First-principles data

crystal	symmetry	case	observed	method	remark	result
orthorhombic Al₄Y₄Ge₃Si	No. 38	biaxial ε∥ = +1%, (001) plane	-	PBE	-	theoretical energy band gap 0.00 eV
rhombohedral Cd₄RbAs₃	No. 166	+2% biaxial strain parallel to (0001), zero out-of-plane strain	-	PBE	doubtful	DOS within ~0.2 eV of EF 0.044 states/eV per atom
tetragonal Y₆InC₂Pb	No. 123	-	-	PET-OMAD-S (machine-learned potential)	-	c44 61.26 GPa
orthorhombic NbYO₄	No. 65	-	-	mBJ	-	directional harmonic mean hole mass ⟨1/mh*⟩⁻¹ 2.721 m_e
tetragonal ZrPbO₃	No. 99	-	ZrPbO3 (Pbam): volume 14.25 Å³/atom (300 K, diffraction)	r²SCAN+rVV10	-	cell volume per atom 14.5 Å³ per atom
Si5CGe4	Imm2	-	-	PBEsol	-	frequency of the lowest Γ-point optical mode (negative values denote imaginary frequencies) 69.98 cm⁻¹
trigonal AlGaInP₃	No. 156	-	-	GFN1-xTB (tight binding)	-	bulk modulus 71 GPa
tetragonal ordered AlSb₀.₅As₀.₅	No. 115	-	-	PBE+D3(BJ)	-	c13 45.74 GPa; c33 93.58 GPa; c44 44.77 GPa; VRH Poisson's ratio 0.261; empirically estimated Vickers hardness 5.302 GPa; speed of sound (longitudinal, polycrystalline) 5.206 km/s
thortveitite-type V₂Zn₂O₇	-	-	-	PBEsol	-	directional harmonic mean hole mass ⟨1/mh*⟩⁻¹ 1.819 m_e
rhombohedral double perovskite TaBiBa₂O₆	-	+2% biaxial strain parallel to (0001), zero out-of-plane strain	-	PBEsol	-	strain energy 12.20 meV/atom; average in-plane stress (σxx + σyy)/2 (tensile > 0) 5.857 GPa
trigonal InB₅P₂Sb₄	No. 156	-	-	PBEsol	-	DOS within ~0.4 eV of EF 0.093 states/eV per atom
cubic TiS₂	-	under an applied pressure of 4 GPa	-	GFN1-xTB (tight binding)	-	frequency of the lowest Γ-point optical mode (negative values denote imaginary frequencies) 57.45 cm⁻¹
rhombohedral Al₂TiCo	No. 160	-	-	PBEsol	-	density 4.605 g/cm^3; average nearest-neighbor distance 2.530 Å; unit cell dimension a 2.843 Å; c lattice constant 24.85 Å; average Ti-site bond length (12 nearest neighbors) 2.729 Å
tetragonal SnZnSb₂	No. 122	under an applied pressure of 4 GPa	-	r²SCAN	without LO-TO splitting	highest-frequency Γ mode without LO–TO splitting 226 cm⁻¹
tetragonal ordered In₀.₅Al₀.₅N	No. 122	-	-	PET-MAD-S 1.6 (machine-learned potential)	-	cell volume per atom 12.7 Å³ per atom
VSnAs2Cl2	P2/m	at 1 GPa	-	rVV10	-	DOS within ~0.2 eV of EF 0.550 states/eV per atom; spin polarisation in the vicinity of the Fermi level 40.16 %; largest local magnetic moment (spin contribution) 0.789 μ_B
monoclinic SnTiZn₂O₆	No. 12	-	-	rigid-ion Morse (force field)	without LO-TO splitting	highest-frequency Γ mode without LO–TO splitting 832 cm⁻¹
ThCr2Si2-type Pd₂SrSb₂	No. 139	biaxial ε∥ = -0.75%, (001) plane	unstrained Pd2SrSb2 (high-temperature form, ThCr2Si2 type, I4/mmm): a = 4.588, c = 10.737 Å	PBEsol	-	unit cell dimension a 4.579 Å; c lattice constant 10.97 Å; density 7.850 g/cm^3; average nearest-neighbor distance 2.818 Å; shortest Sr–neighbor distance in the first coordination shell 3.543 Å; first-shell Sr bond distance (max.) 4.051 Å
monoclinic ordered Hf₀.₂₅Ti₀.₇₅O₂	No. 10	-1.5% biaxial strain parallel to (001), zero out-of-plane strain	-	PBEsol	doubtful	electron band mass 0.83 m_e
WMoPt3Al7	P312	-3% biaxial strain in the (11-20) plane	-	r²SCAN	-	unit cell dimension a 4.875 Å; c lattice constant 8.236 Å; density 10.01 g/cm^3; average nearest-neighbor distance 2.621 Å; shortest Al–neighbor distance in the first coordination shell 2.608 Å; first-shell Al bond distance (max.) 2.990 Å
monoclinic AgScBr₄	No. 10	uniaxially strained by -2.4% along [001]	-	LDA	-	theoretical energy band gap 1.24 eV
rhombohedral ZrLi₂TeO₆	No. 146	+1.6% biaxial strain parallel to (0001), zero out-of-plane strain	-	LDA+SOC	-	electron band mass 0.78 m_e
NbVS₄	-	free-standing 2D crystal	-	revPBE	-	net magnetic moment μ 0.27 μ_B/atom
orthorhombic Ni₂Pd₃MnFe₂	No. 38	-	-	PBE	not the ground state	DOS within ~0.2 eV of EF 0.912 states/eV per atom; spin polarisation in the vicinity of the Fermi level -64.91 %; largest local magnetic moment (spin contribution) 3.491 μ_B